Measurements on InN (P63mc) find a volume of 15.39 Å³/atom (diffraction). We ran DFT-r2SCAN on indium mononitride (InN) (No. 136) and found that its volume per atom is 16 Å3/atom.
When GeMn2SiY (No. 107) is calculated with MACE-MPA-0 (machine-learned potential), the volume per atom is 16 Å3/atom.